Benchmark for Cd5(BO3)3F (Cm)

Volume. Calculations give 11.93 Å³/atom with r²SCANh and 12.01 Å³/atom with r2SCAN. Experiment gives 12.13 Å³/atom (293 K, diffraction).